Computed values

SnGe3AsS2Cl in Pm, No. 6 was studied in DFT (LDA), where its calculated band gap equals 0.42 eV. A (100) slab of In2S2Se in C2, No. 5 (4.9 Å thick) was studied in DFT-PBE, where its mean distance to the nearest neighbour equals 2.605 Å, its distance between the film's outermost nuclei equals 3.570 Å and its shortest distance between two atoms equals 2.555 Å. Within DFT-PBE, a (11-20) slab of ordered K2Se0.5Te0.5 in R-3m, No. 166 (11.1 Å thick) is found to have an electron affinity of 1.92 eV. The v_Cu (q = 0) defect (5-fold site) in strontium copper antimonide (SrCu2Sb2) in P4/nmm, No. 129 (supercell of 30 atoms) was studied in DFT (r2SCAN), where its density of states within about 0.4 eV of the Fermi level equals 0.321 states/eV per atom. Within DFT-PBE, the (110) surface of NiCoAl in F-43m (5.8 Å film) is found to have a mean distance to the nearest neighbour of 2.313 Å, a distance between the film's outermost nuclei of 4.079 Å and a shortest distance between two atoms of 2.275 Å. Within mBJ, a neutral Ti interstitial in TiSiC2 in P3m1 (36-atom cell) (remark: doubtful) is found to have a net spin moment of the cell of 0.287 μB and a largest spin moment on one atom of 0.318 μB. Within DFT (LDA), a (010) slab of tantalum tungsten oxide (TaWO4) in Cmmm, No. 65 (14.2 Å thick) is found to have a work function of 5.30 eV. A (100) slab of ordered Zr0.5Ti0.5Si in Pmn21, No. 31 (7.5 Å thick) was studied in optB88-vdW, where its work function equals 3.96 eV. Within SevenNet-l3i5 (machine-learned potential), spinel MgGa2O4 is found to have a formation energy of -2.13 eV/atom. Within DFT-PBE, a (110) slab of zircon-type ScPO4 (7.1 Å thick) is found to have a calculated band gap of 4.02 eV. Experimentally, bulk ScPO4 (I41/amd) has a band gap of 7.2 eV. Within DFT-PBE, a nanosheet of ordered MoSSe0.5Te0.5 in Pm, No. 6 (layer number N = 1) (remark: doubtful) is found to have an electron affinity of 3.41 eV. The v_S (q = 0) defect (site 1 of 3) in titanium zirconium sulfide (Ti2ZrS6) in P-3m1, No. 164 (supercell of 36 atoms) was studied in optB88-vdW (remark: doubtful: the moment doesn't fit the electron count, so bands are partly filled on this k-mesh), where its net spin moment of the cell equals 1.131 μB and its largest spin moment on one atom equals 0.286 μB.